compound  space group  system  experiment  functional  remark  result
monoclinic TiGeN2O  Cc  -  -  GLLB-SC  doubtful  electron effective mass 2.31 m0
orthorhombic MgNi2P  Pnma  -1% axial strain in the [001] direction  -  DFT (PBE)  -  electronic density of states near the Fermi level (within about 0.4 eV) 0.389 states/eV per atom
cubic ordered Al0.75Sc0.25N  P-43m  -0.8% axial strain in the [110] direction  -  DFT (PBE)  -  elastic strain energy 0.551 meV atom⁻¹; longitudinal stress in uniaxial tension (+) or compression (−) -1.809 GPa
tetragonal ordered Zn0.2Hg0.8S  I-4m2  -  -  MACE-MPA-0 (machine-learned potential)  -  polycrystalline shear modulus in the Voigt-Reuss-Hill approximation 16.51 GPa; Young's modulus (Voigt–Reuss–Hill average) 44.66 GPa; elastic modulus C11 78.55 GPa; elastic modulus C12 26.19 GPa; elastic modulus C13 45.28 GPa; elastic modulus C33 64.63 GPa
rhombohedral ordered Hf0.5Ti0.5C  R-3m  -  -  DFT (PBE)  -  electronic density of states near the Fermi level (within about 0.2 eV) 0.148 states/eV per atom
LiCe2ZnIn2  P-6m2  -  -  DFT (PBE)  -  net magnetization 0.3 μ_B/atom
GeSi2N4  P21/m  -0.5% biaxial strain in the (010) plane  -  DFT (PBEsol)  -  V/N 11 A^3/atom
Zr5CN4  R-3m  -  -  r2SCAN meta-GGA  doubtful: it includes the strain energy of another functional's geometry  formation energy from the elements -1.8 eV/atom
NaLiMn3O6  C2  -  -  DFT (PBEsol)  -  formation energy from the elements -1.8 eV/atom
α-quartz-type GaAsO4  P3121  -  -  DFT (PBEsol)  doubtful  mh* (harmonic average over directions) 3.572 m0
orthorhombic Hf2ZrNbO8  Pmm2  -  -  DFT (PBE)  -  formation energy from the elements -3.1 eV/atom
CaHfCo5Ni5  Cmm2  -3.6% uniaxial strain along [010], other dimensions held  -  DFT-LDA  doubtful  net magnetization 0.6 μ_B/atom
trigonal zinc sulfide  P3m1  -  ZnS (F-43m): highest zone-centre phonon = 278 cm⁻¹ (at 16 K, by Raman scattering)  DFT (PBE)  without LO-TO splitting  highest-frequency Γ mode without LO–TO splitting 326 cm⁻¹
rhombohedral AgCu3Co2Bi2  R3m  -  -  DFT (PBEsol)  -  mass density 10.63 g/cm3; mean NN distance 2.511 Å; lattice constant a 4.049 Å; cell length c 27.55 Å; average distance from the Bi site to its first coordination shell 2.913 Å
ZrTiGe2  Pmma  +4.5% shear strain between [010] and [001]  -  optB86b-vdW  -  electronic density of states near the Fermi level (within about 0.2 eV) 0.475 states/eV per atom
trigonal SnGe2SeTe2  P3m1  under biaxial strain of -0.75% in the (0001) plane  -  HSE06@PBE  -  calculated electronic band gap 0.5 eV
monoclinic In2Al8P5Sb5  Cm  -  -  DFT (PBE)  -  formation energy from the elements -0.3 eV/atom
wurtzite indium antimonide  -  -  InSb (cubic, F-43m): band gap = 0.18 eV (300 K)  r2SCAN meta-GGA  -  calculated smallest direct gap 0.162 eV
Pb3S2Se  I4/mmm  -  -  DFT (PBE)  without LO-TO splitting  highest-frequency Γ mode without LO–TO splitting 177 cm⁻¹
tetragonal Cu6TaNbTe8  P-42m  +1.6% biaxial strain in (110), no Poisson relaxation  -  DFT (PBEsol)  -  elastic strain energy 3.201 meV atom⁻¹; average of the two in-plane principal stresses (tension taken as positive) 1.303 GPa
hexagonal ordered Ta0.5Nb0.5Co2  P-6m2  under biaxial strain of -2.4% in the (0001) plane  -  DFT (PBEsol)  -  calculated electronic band gap 0.0 eV
CuGaCl4  P2/m  -  -  PBEsol+D3(BJ)  -  electron effective mass 0.65 m0
rhombohedral ordered Ge0.125Si0.875  R3  +2.4% biaxial strain in (0001), no Poisson relaxation  -  PET-OMat-S (machine-learned potential)  -  elastic strain energy 12.29 meV atom⁻¹; average of the two in-plane principal stresses (tension taken as positive) 4.159 GPa
hexagonal YNbSe4  P-6m2  -  -  PBE+D3(BJ)  -  formation energy from the elements -0.9 eV/atom